Calculated properties

[r2SCAN] lanthanum zinc silicide LaZn3Si2 (P6/mmm, hexagonal): density of states within about 0.4 eV of the Fermi energy = 0.435 states/eV per atom
[r2SCAN+rVV10] BN (P-6m2, hexagonal), neutral N vacancy (site 2 of 2), 36-atom simulation cell: mean outward displacement of first-shell atoms from the defect site = -0.082 Å, largest displacement of a host atom = 0.082 Å
[PBE] Hf2Zr2Nb2C3N3 (Pm, monoclinic): calculated VBM–CBM gap = 0.00 eV
[PBEsol] diamond cubic Sn, (001)-oriented surface, H-terminated 9.8 Å slab: nucleus-to-nucleus film thickness excluding hydrogen atoms = 8.045 Å, minimum pair distance r_min (H atoms omitted) = 2.807 Å
[MACE-MPA-0 (machine-learned potential)] AuIn2 (Fm-3m), neutral H interstitial, 24-atom cell, In-rich: formation energy = 0.76 eV
[PBEsol] HPbOBr (Pnma, orthorhombic), (100)-oriented surface, t_film = 7.3 Å: CBM depth below vacuum = 3.66 eV
[rev-vdW-DF2] TaW intermetallic (P2/m, monoclinic), (010)-oriented surface, t_film = 11.3 Å (remark: doubtful: it includes the strain energy of another functional's geometry): specific surface energy = 3.15 J/m²
[PBE+D3(BJ)] BiSbSe2I2 (Pmn21, orthorhombic), substitutional P on the Se site (next to 1 Bi and 2 Sb), sublattice concentration 1/8: unit-cell parameter a = 4.109 Å, length of lattice vector b = 8.644 Å, c-axis length = 10.50 Å, mean dopant-site bond length (CN = 3) = 2.660 Å, ΔV/V (per-atom volumes) = -0.749 %
[rev-vdW-DF2] platinum telluride PtTe (R-3m, rhombohedral), ultrathin sheet, thickness of 3 layers: density of states within about 0.2 eV of the Fermi energy = 0.491 states/eV per atom
[PBEsol] alpha-Si3N4, neutral Si vacancy (site 2 of 2), supercell of 28 atoms, under nitrogen-rich conditions: formation energy = 9.04 eV
[PBE] Hf2Zr6C3N5 (C2): average distance d_avg from N to the 6 nearest atoms = 2.321 Å, average distance d_avg from C to the 6 nearest atoms = 2.300 Å
[PBEsol] aluminum vanadium carbide AlVC2 (R3m, rhombohedral), neutral Al self-interstitial, 28-atom simulation cell, with respect to the elemental phases: formation energy = 0.30 eV
[r2SCAN] hafnium niobium aluminum carbide HfNbAlC (P-3m1, trigonal), substitutional Sc on the Hf site, doped with 25% scandium: unit-cell parameter a = 3.185 Å, c-axis length = 14.20 Å, mean dopant-site bond length (CN = 3) = 2.277 Å, ΔV/V (per-atom volumes) = 0.676 %
[PBE+D3(BJ)] 3R-NbSe2, ultrathin sheet, thickness of 2 layers: work function Φ = 5.55 eV [measured: NbSe2 (P63/mmc): work function 5.9 eV]
[PBEsol] Mg4HgSSe4 (Cm): unit-cell parameter a = 7.261 Å, length of lattice vector b = 4.198 Å, c-axis length = 17.21 Å, crystal density = 4.130 g/cm^3, average nearest-neighbor distance = 2.544 Å, average distance d_avg from Mg to the 4 nearest atoms = 2.550 Å
[LDA] zinc-blende InP (F-43m, cubic), (110)-oriented surface, t_film = 8.2 Å: ionization potential (IP) = 5.37 eV [measured: ionisation energy 5.68 eV (single crystal, (110) face, photoelectric threshold)]
[PET-OMat-S (machine-learned potential)] magnesium gallium nitride MgGaN (P4/nmm, tetragonal): E_f = -0.47 eV per atom
[rev-vdW-DF2] CuSn5O6 (P4mm), N substituting for O (site 1 of 3), 16.7% N: density of states within about 0.4 eV of the Fermi energy = 0.198 states/eV per atom
[PBEsol] PdNiGeSi (P21/m, monoclinic): unit-cell parameter a = 5.406 Å, length of lattice vector b = 3.427 Å, c-axis length = 5.997 Å
[r2SCAN] MgZn4O5 (Cm), neutral H interstitial, 30-atom cell: calculated largest energy gap near the Fermi level = 1.522 eV, calculated gap between the highest occupied and lowest unoccupied levels = 0.000 eV [measured: Mg0.2Zn0.8O (wurtzite, P63mc): band gap 3.58 eV (film, 300 K, UV-Vis transmittance and reflectance)]
[PBEsol] Si2CGe (R3m): density of states within about 0.4 eV of the Fermi energy = 0.216 states/eV per atom
[PBEsol] orthorhombic LiMgN, (001)-oriented surface, t_film = 7.5 Å: calculated VBM–CBM gap = 0.17 eV [measured: bulk LiMgN (alloy, Fm-3m): band gap 3.3 eV]
[PBE] Nb4CN3 (Cm, monoclinic), neutral N vacancy (site 3 of 3), 24-atom simulation cell, with respect to the elemental phases: formation energy = 3.73 eV
[PBE] SnSi2Ge3 (P3m1): density of states within about 0.2 eV of the Fermi energy = 0.059 states/eV per atom